Calculated properties

1. W3Ti2ZrN6 (P3m1): PET-OMAD-S (machine-learned potential) bulk modulus 310 GPa
2. Hg2Mg2SSeTe2 (P4mm): DFT-LDA density of states within about 0.2 eV of the Fermi level 0.263 states/eV per atom
3. antiperovskite Sr3SnO (Pm-3m): DFT (PBE) lattice constant a 5.179 Å, density 4.752 g/cm³, mean distance to the nearest neighbour 2.804 Å, shortest distance from Sr to its first shell of neighbours 2.590 Å, longest distance from Sr to its first shell of neighbours 2.590 Å; vs experiment: a = 5.139 Å (cubic antiperovskite, single crystal, literature diffraction value), density 4.78 g/cm³ (perovskite type)
4. TaBiCs4Cl12 (R-3m), +1% equibiaxial strain in (0001): DFT (PBE) (remark: doubtful: the result may have an error that comes from the set-up or the analysis) mean electron effective mass 5.29 m_e
5. In3B2As5 (R3m): DFT (PBEsol) volume 22.1 Å³/atom
6. orthorhombic tin selenide (Pnma), -1.2% equibiaxial strain in (100): PBE0@PBE calculated band gap 1.48 eV; vs experiment: unstrained SnSe (orthorhombic (GeS-type, Pnma)): band gap 0.99 eV (single crystal, 20 K, x-polarised optical absorption)
7. MgCaF4 (P4/mmm): PET-MAD-S 1.6 (machine-learned potential) volume 11.7 Å³/atom
8. Al4P2AsSb (Cm): HSEsol calculated smallest direct gap 1.496 eV
9. AlBN2 (C2/m), at 1.5 GPa: rev-vdW-DF2 longest distance from N to its first shell of neighbours 1.549 Å, change in volume -4.718 %
10. NbHfCSi (R3m): DFT (PBE) formation energy -0.58 eV/atom
11. ordered Ge0.25Si0.75O2 (P-4), +2.4% equibiaxial strain in (001): HSE06@PBE calculated smallest direct gap 7.026 eV
12. ZrBaO2Se (P4/mmm): DFT (PBEsol) lattice constant a 4.266 Å, lattice constant c 5.298 Å, density 5.847 g/cm³, mean distance to the nearest neighbour 2.413 Å